Crystal	Symmetry	Case	Method	Remark	Result	measured
LuAuO₂	R-3m	-	MS2	doubtful: it includes the strain energy of another functional's geometry	formation enthalpy -2.26 eV per atom	-
K3TaSe3S	Cm	-	r²SCAN	-	V/N 32.7 Å3/atom	-
ZrPtZn	Cmcm	-	HSE06	-	frequency of the lowest Γ-point optical mode (negative values denote imaginary frequencies) 69.29 1/cm	-
RbCsMgBrCl₃	I4mm	(001) biaxial strain, ε_∥ = +3%, ε_⊥ = 0	LAK	-	calculated lowest direct bandgap 5.178 eV	-
HfNb₃C₄	Pm-3m	-	PBEsol	-	bulk modulus B 304 GPa	-
NaCaP	P-62m	-	PBEsol	without LO-TO splitting	maximum zone-center phonon frequency (no LO-TO splitting) 292 1/cm	-
TiCu₇	Fm-3m	-	r²SCAN	-	theoretical density 8.376 g/cm^3; mean nearest-neighbour (NN) spacing 2.585 Å; unit-cell edge length a 7.311 Å; ⟨d⟩ from the Cu site to its 12 NNs 2.585 Å	-
Mg₂Y₂LuIn	P-3m1	(0001) in-plane biaxial strain of -0.75%	rev-vdW-DF2	-	calculated band gap 0.00 eV	-
Ti₂MoSi₆	C222	-	LDA	-	V/N 13.3 Å3/atom	-
Y₂CuAl	P4/mmm	-	PET-OMAD-S (machine-learned potential)	-	V/N 21.5 Å3/atom	-
pyrite-type tin(IV) oxide	-	-0.5% [111] uniaxial strain	PET-MAD-S 1.6 (machine-learned potential)	-	ΔE vs. the undeformed cell 0.284 meV atom⁻¹; uniaxial stress (+ tensile, − compressive) -1.615 GPa	-
Al₂S₂Se	Cc	-	PET-OMat-S (machine-learned potential)	-	V/N 24.0 Å3/atom	-
Ta₃Cr	P4/mmm	-	PBEsol	-	DOS within ~0.2 eV of E_F 1.266 states/eV per atom; mean Fermi speed 4.695 10⁵ m/s; polycrystalline shear modulus in the Voigt-Reuss-Hill approximation 60.13 GPa; Hill-averaged Young's modulus 165.1 GPa; c11 287.2 GPa; c12 192.3 GPa	-
beta-NaS	P63/mmc	+2% biaxial strain in the (0001) plane	LDA	-	V/N 21.0 Å3/atom	unstrained NaS (R-3m): volume 26.23 Å³/atom (diffraction)
SrBaO₄	C2/m	-	WC	-	formation enthalpy -2.12 eV per atom	-
CoNi2InSb	P3m1	-	PBEsol	-	formation enthalpy -0.05 eV per atom	-
Cu3Sn	P63/mmc	+0.75% shear strain between [1-100] and [11-20]	r²SCAN	doubtful	DOS within ~0.2 eV of E_F 0.280 states/eV per atom	-
HfZnAl₂	I4/mmm	-	PBEsol+SOC	-	DOS within ~0.2 eV of E_F 0.672 states/eV per atom; mean Fermi speed 4.701 10⁵ m/s	-
Li₃ScBi₂	P-3m1	-	PBEsol	-	bulk modulus B 43 GPa	-
zinc-blende beryllium monosulfide	F-43m	-	r2SCAN+D3(BJ)-ATM	-	V/N 14.3 Å3/atom	-
Li2PtIn	F-43m	-	AM05	-	DOS within ~0.2 eV of E_F 0.350 states/eV per atom; mean Fermi speed 8.894 10⁵ m/s	-
Rb₂CdF₄	I4/mmm	-	LDA	-	calculated band gap 3.78 eV	-
AgIn₃Sb₂Te₂	P-4m2	(001) in-plane biaxial strain of +3%	optB88-vdW	-	calculated band gap 0.00 eV	-
1T-SiTe2	P-3m1	-	r²SCAN	-	theoretical density 5.313 g/cm^3; mean nearest-neighbour (NN) spacing 2.718 Å; unit-cell edge length a 3.798 Å; cell length c 7.089 Å; ⟨d⟩ from the Si site to its 6 NNs 2.718 Å	SiTe2 (phase not stated): density 4.39 g/cm³
BaZrO₃ (barium zirconium oxide)	I4/mcm	-	DD-r2SCANH	-	calculated band gap 5.61 eV	BaZrO3 (cubic perovskite, Pm-3m): band gap 5.3 eV
antiperovskite Ni₃CuN	-	-	HSE12	without LO-TO splitting	maximum zone-center phonon frequency (no LO-TO splitting) 330 1/cm	-
CaWO₄ (calcium wolframate)	P2/c	-	PBEsol	-	polycrystalline shear modulus in the Voigt-Reuss-Hill approximation 34.56 GPa; Hill-averaged Young's modulus 91.62 GPa; Poisson's ratio from the Hill-averaged bulk and shear moduli 0.325; longitudinal wave speed c_L in a polycrystal 4.628 km/s; transverse sound velocity v_t of the polycrystalline aggregate 2.354 km/s	CaWO4 (I41/a): Young's modulus 96 GPa; CaWO4 (tetragonal, I41/a): shear modulus 37.41 GPa (293 K, Hill average of measured adiabatic single-crystal elastic constants), Poisson's ratio 0.299 (293 K, Hill average of measured adiabatic single-crystal elastic constants), longitudinal speed of sound 4.553 km/s (295 K, Hill average of measured adiabatic single-crystal elastic constants), transverse speed of sound 2.472 km/s (293 K, Hill average of measured adiabatic single-crystal elastic constants)
Pd₂CuSn₄	R-3m	under 1 GPa pressure	PET-OMAD-S (machine-learned potential)	-	V/N 20.2 Å3/atom	-
ScB2C2	I4/mcm	-	r²SCAN	-	calculated band gap 0.00 eV	-
K₅H₄F	R-3m	-	AM05	-	frequency of the lowest Γ-point optical mode (negative values denote imaginary frequencies) 48.98 1/cm	-
CoAuSn₄	P4/mmm	-	TPSS	-	DOS within ~0.2 eV of E_F 0.482 states/eV per atom	-
Zr₂CS (zirconium sulfocarbide)	R3m	-	r²SCAN	-	theoretical density 6.069 g/cm^3; mean nearest-neighbour (NN) spacing 2.408 Å; unit-cell edge length a 3.410 Å; cell length c 18.46 Å; ⟨d⟩ from the Zr site to its 3 NNs 2.329 Å	Zr2CS (P63/mmc): density 6.2 g/cm³ (theoretical density from lattice parameters)